{"formula": "beta-CsBiS₂", "sg": "P2₁/c", "xc": "r²SCAN", "net spin moment [μ_B/atom]": 0.00}
{"formula": "Ba₃NiO₄", "sg": "R-3c", "xc": "r²SCAN", "modulus of rigidity (G) [GPa]": 36, "tensile modulus [GPa]": 94}
{"formula": "Hf₂GeAs₃", "sg": "P-4m2", "xc": "r²SCAN", "mass per unit volume [g/cm^3]": 9.74, "formation energy with respect to competing phases [meV atom⁻¹]": 20, "cohesive energy [eV per atom]": 4.99, "electronic density of states at the Fermi level N(EF) [per eV per atom]": 0.31}
{"formula": "Pd₅GaAl₂", "sg": "Cmmm", "xc": "r²SCAN", "modulus of rigidity (G) [GPa]": 62, "tensile modulus [GPa]": 165}
{"formula": "Pd8Ge2As", "sg": "C2/m", "case": "(11-2) surface", "xc": "r²SCAN", "surface formation energy [J/m2]": 1.28}
{"formula": "ordered Sn₂Ta₀.₂₅Nb₁.₇₅O₇", "sg": "Cm", "xc": "r²SCANh", "enthalpy of formation [eV per atom]": -2.28}
{"formula": "Ta₂MnAl₃", "sg": "R-3m", "xc": "r²SCAN+rVV10", "modulus of rigidity (G) [GPa]": 128, "tensile modulus [GPa]": 304}
{"formula": "Cu7S4", "sg": "Pnma", "xc": "r²SCAN", "enthalpy of formation [eV per atom]": -0.24}
{"formula": "BaPt₂S₃", "sg": "P4₁2₁2", "xc": "HSE", "Nv*K* for holes (HSE06)": 0.9, "minimum effective mass of holes over all directions at the HSE06 level [mₑ]": 1.18, "HSE06 hole effective mass along the heaviest direction [mₑ]": 1.79, "smallest HSE06 direct gap between the top two valence bands near the band edge [eV]": 0.04, "assured hole Fermi surface complexity factor (HSE06)": 0.9, "assured DOS mass md* for holes from HSE06 [mₑ]": 1.24}
{"formula": "Sc5S7", "sg": "C2/m", "case": "(20-3) surface", "xc": "GGA-PBEsol", "surface formation energy [J/m2]": 0.68}
{"formula": "indium monoselenide (InSe)", "sg": "I4/mmm", "xc": "r²SCAN+rVV10", "elongation of the Wulff polyhedron": 1.49, "flatness of the equilibrium crystal shape": 1, "surface area fraction of the dominant form on the equilibrium crystal shape [%]": 38, "surface energy weighted by Wulff facet area fractions [J/m2]": 0.419, "energy of formation of a 5 nm nanocrystal [eV per atom]": -0.533, "particle sphericity from the Wulff construction": 0.93}
{"formula": "stannite copper zinc germanium sulfide", "sg": "I-42m", "xc": "HSE", "Nv*K* for holes (HSE06)": 1.9, "minimum effective mass of holes over all directions at the HSE06 level [mₑ]": 0.75, "HSE06 hole effective mass along the heaviest direction [mₑ]": 0.75, "smallest HSE06 direct gap between the top two valence bands near the band edge [eV]": 0.02, "assured hole Fermi surface complexity factor (HSE06)": 1.9, "assured DOS mass md* for holes from HSE06 [mₑ]": 1.14}
{"formula": "CdAl₄As₄Se", "sg": "R3m", "xc": "HSE", "calculated energy band gap [eV]": 2.24}
{"formula": "CuGa₃As₂Te₂", "sg": "P-4m2", "case": "(1 1 4) surface plane", "xc": "r²SCAN", "remark": "on (114), C next to Ga, O to As and Ga", "DFT-r2SCAN energy of side-by-side CO₂ dissociation products [eV]": 1.25}
{"formula": "PdCrSbO₆", "sg": "P4₂nm", "xc": "HSE", "calculated minimum vertical gap between the valence and conduction bands [eV]": 2.12}
{"formula": "HfVO₄", "sg": "P2/c", "xc": "r²SCANh", "calculated minimum vertical gap between the valence and conduction bands [eV]": 2.16, "mass per unit volume [g/cm^3]": 7.97, "formation energy with respect to competing phases [meV atom⁻¹]": 9}
{"formula": "γ-molybdenum monocarbide", "case": "(10-10) surface plane, sites: 1", "xc": "RPA, on RPBE's structures", "adsorption energy ΔE_ads of N at the random-phase approximation (RPA) level [eV]": -1.37, "adsorption energy ΔE_ads of O at the random-phase approximation (RPA) level [eV]": -1.07, "E_ads(N) − E_ads(O) (RPA) [eV]": -0.30}
{"formula": "yttrium monochloride (YCl)", "sg": "R-3m", "xc": "r²SCAN+D4", "interlayer sliding barrier [meV Å⁻²]": 0.78, "interlayer slip barrier (harder-to-shear interface if there are two) [meV Å⁻²]": 0.78}
{"formula": "Sr₂CuSi", "sg": "Amm2", "xc": "r²SCAN", "maximum on-site magnetic moment [Bohr magnetons]": 0.05, "Js [T]": 0.05, "abs(P(EF)) [%]": 17}
{"formula": "ScNiZn", "sg": "Pnma", "xc": "r²SCAN+rVV10", "mass per unit volume [g/cm^3]": 6.19, "formation energy with respect to competing phases [meV atom⁻¹]": 21, "cohesive energy [eV per atom]": 4.06, "electronic density of states at the Fermi level N(EF) [per eV per atom]": 0.49}
{"formula": "YVO4", "sg": "I41/amd", "expt.": "volume = 13.28 Å³/atom (diffraction)", "xc": "r²SCAN+U", "volume per atom [Å^3/atom]": 13.3}
{"formula": "ordered Hg₀.₂Cd₀.₈O", "sg": "I4/m", "xc": "r²SCAN", "net spin moment [μ_B/atom]": 0.00}
{"formula": "Sr₂InRuO₆", "sg": "C2/m", "case": "(0 1 0) surface plane", "xc": "r²SCAN", "surface formation energy [J/m2]": 1.49}
{"formula": "cubic perovskite SrCoO3", "sg": "Pm-3m", "expt.": "volume = 11.23 Å³/atom (diffraction)", "xc": "r²SCAN", "volume per atom [Å^3/atom]": 11.0}
{"formula": "ordered W₀.₇₅Mo₀.₂₅Se₂", "sg": "P-6m2", "case": "(0001) surface plane", "xc": "r²SCAN+rVV10", "semi-local DFT electron affinity (EA) [eV]": 4.05, "ionization energy (IE) calculated with a semilocal XC functional [eV]": 5.07}
{"formula": "Mg₆AgGa₃", "sg": "P2₁/m", "case": "(0 1 0) surface plane", "xc": "r²SCAN", "remark": "on (010), next to Ga and Mg", "DFT-r2SCAN energy of side-by-side H₂ dissociation products [eV]": -0.15}
{"formula": "Cu3AuIn4Te8", "sg": "P1", "xc": "HSE", "calculated energy band gap [eV]": 0.80}
{"formula": "ordered Mg₀.₂Hg₀.₄Cd₀.₄Te", "sg": "Cm", "xc": "HSE", "calculated minimum vertical gap between the valence and conduction bands [eV]": 1.16, "calculated Eg^SOC [eV]": 0.88}
{"formula": "Ge₂ON₂", "sg": "Cmc2₁", "xc": "r²SCAN", "enthalpy of formation [eV per atom]": -0.66}
{"formula": "CrRh₆Ga₅", "sg": "Cmmm", "xc": "r²SCAN", "volume per atom [Å^3/atom]": 13.6}
{"formula": "sigma-phase Ta₁₁Pt₄", "case": "(2 2 1) surface plane", "xc": "r²SCAN", "surface formation energy [J/m2]": 2.88}
{"formula": "CsEuAsTe₃", "sg": "P2₁/c", "xc": "r²SCAN+rVV10", "mass per unit volume [g/cm^3]": 5.53, "formation energy with respect to competing phases [meV atom⁻¹]": 51, "cohesive energy [eV per atom]": 3.29}